Calculated properties

Task: estimate the optB88-vdW result for CdCu₂Mg₂ (space group #139) (remark: without LO-TO splitting).
Answer: highest zone-center phonon frequency 358 cm-1

Task: estimate the hybrid DFT (HSE06) result for Cd₃Hg₂S₅ (space group #160) (uniaxial ε_[0001] = -3%, ε⊥ = 0) (remark: without LO-TO splitting).
Answer: highest zone-center phonon frequency 305 cm-1

Q: What does DFT (r2SCAN) give for Bi₂In₄Sr (space group #12) (lattice fixed to that of BaIn₄Bi₂) (remark: without LO-TO splitting)?
A: The highest zone-center phonon frequency is 120 cm-1.

Task: estimate the PBEsol+D3 result for Al2SeS (space group R3m) (remark: without LO-TO splitting).
Answer: highest zone-center phonon frequency 490 cm-1

Q: What does DFT-PBEsol give for CoHfRuSc (space group #216) (remark: without LO-TO splitting)?
A: The highest zone-center phonon frequency is 254 cm-1.

Task: estimate the DFT-PBEsol result for C₂Ge₃Sn (space group #156) ((0001)-plane biaxial strain: -0.8%) (remark: without LO-TO splitting).
Answer: highest zone-center phonon frequency 639 cm-1

Task: estimate the DFT (r2SCAN) result for Mg₆S₅ (space group #12) (remark: without LO-TO splitting).
Answer: highest zone-center phonon frequency 359 cm-1

Q: What does r2SCAN+D3(BJ) give for S (space group Cmme) (at 1 GPa) (remark: without LO-TO splitting)?
A: The highest zone-center phonon frequency is 753 cm-1.
Measurements on S (Fddd) at ambient pressure find a highest zone-centre phonon of 476.8 cm⁻¹ (vibrational spectroscopy below 20 K).

Q: What does PET-OMat-S (machine-learned potential) give for Cu₂O₄Sr (space group #88) (remark: without LO-TO splitting)?
A: The highest zone-center phonon frequency is 642 cm-1.

Q: What does rVV10 give for HfS₆TiZr (space group #156) (remark: without LO-TO splitting)?
A: The highest zone-center phonon frequency is 346 cm-1.

Task: estimate the MACE-MPA-0 (machine-learned potential) result for Cu₅Nb (space group #65) (remark: without LO-TO splitting).
Answer: highest zone-center phonon frequency 231 cm-1

Task: estimate the PET-MAD-S 1.6+D3(BJ) (machine-learned potential) result for CuAu-ordered CuAlSe2 (space group P-4m2) (remark: without LO-TO splitting).
Answer: highest zone-center phonon frequency 389 cm-1

Q: What does DFT (r2SCAN) give for TiW (space group P4/nmm) (remark: without LO-TO splitting)?
A: The highest zone-center phonon frequency is 272 cm-1.

Task: estimate the SevenNet-0 (machine-learned potential) result for LaCuOTe (space group P4/nmm) (on the lattice of AcCuOTe) (remark: without LO-TO splitting).
Answer: highest zone-center phonon frequency 389 cm-1

Task: estimate the PET-MAD-S 1.6 (machine-learned potential) result for Bi₃Ga₄P (space group #160) (remark: without LO-TO splitting).
Answer: highest zone-center phonon frequency 330 cm-1

Q: What does DFT-PBEsol give for zinc-blende CdTe (space group F-43m) (+1.6% uniaxial strain along [110], other dimensions held) (remark: without LO-TO splitting)?
A: The highest zone-center phonon frequency is 138 cm-1.
When unstrained CdTe (F-43m) is measured, the highest zone-centre phonon is 141 cm⁻¹ (Raman scattering).

Q: What does PET-MAD-S 1.6 (machine-learned potential) give for GeSi6C (space group P3m1) (+0.5% biaxial strain in the (0001) plane) (remark: without LO-TO splitting)?
A: The highest zone-center phonon frequency is 665 cm-1.

Q: What does r2SCAN+rVV10 give for PdS₃Si (space group #12) (remark: without LO-TO splitting)?
A: The highest zone-center phonon frequency is 570 cm-1.

Task: estimate the DFT (r2SCAN) result for CdMgSSe (space group #160) ((0001)-plane biaxial strain: -0.75%) (remark: without LO-TO splitting).
Answer: highest zone-center phonon frequency 313 cm-1

Q: What does DFT (LDA) give for anti-NiAs-type NNb (uniaxial ε_[0001] = +1.6%, ε⊥ = 0) (remark: without LO-TO splitting)?
A: The highest zone-center phonon frequency is 655 cm-1.

Task: estimate the hybrid DFT (HSE06) result for NbFe2In (space group Fm-3m) (-1% biaxial strain in the (110) plane) (remark: without LO-TO splitting).
Answer: highest zone-center phonon frequency 289 cm-1

Task: estimate the MACE-MPA-0 (machine-learned potential) result for AgCo₇ (space group #225) (remark: without LO-TO splitting).
Answer: highest zone-center phonon frequency 275 cm-1

Q: What does DFT-PBEsol give for HfInZr (space group #129) ((110)-plane biaxial strain: -1.2%) (remark: without LO-TO splitting)?
A: The highest zone-center phonon frequency is 198 cm-1.

Q: What does DFT-PBEsol give for GaIn₃P₂Sb₂ (space group #12) (remark: without LO-TO splitting)?
A: The highest zone-center phonon frequency is 222 cm-1.

Task: estimate the MACE-MPA-0+D3(BJ) (machine-learned potential) result for Ag₂GeS₃TeZn (space group #8) (lattice fixed to that of Ag₂ZnSnS₃Te) (remark: without LO-TO splitting).
Answer: highest zone-center phonon frequency 308 cm-1

Task: estimate the DFT (r2SCAN) result for Ge₂Sc (space group #63) (+2% (001) biaxial strain, out-of-plane dimension fixed) (remark: without LO-TO splitting).
Answer: highest zone-center phonon frequency 256 cm-1

Q: What does MACE-MPA-0 (machine-learned potential) give for NiO₃Zr (space group #148) (+1.5% (10-10) biaxial strain, out-of-plane dimension fixed) (remark: without LO-TO splitting)?
A: The highest zone-center phonon frequency is 602 cm-1.

Task: estimate the HSE12s result for In₂NiPd (space group #225) (remark: without LO-TO splitting).
Answer: highest zone-center phonon frequency 156 cm-1

Task: estimate the rev-vdW-DF2 result for LiNbOsSn (space group #216) (remark: without LO-TO splitting).
Answer: highest zone-center phonon frequency 394 cm-1

Task: estimate the DFT (r2SCAN) result for NaAg4Br5 (space group I4/mmm) (+0.8% biaxial strain in the (001) plane) (remark: without LO-TO splitting).
Answer: highest zone-center phonon frequency 165 cm-1

Q: What does BEEF-vdW give for AgCuSb (space group #216) (-4.5% (001) biaxial strain, out-of-plane dimension fixed) (remark: without LO-TO splitting)?
A: The highest zone-center phonon frequency is 198 cm-1.

Task: estimate the DFT-PBEsol result for B2PAs (space group P-4m2) (at 12 GPa) (remark: without LO-TO splitting).
Answer: highest zone-center phonon frequency 812 cm-1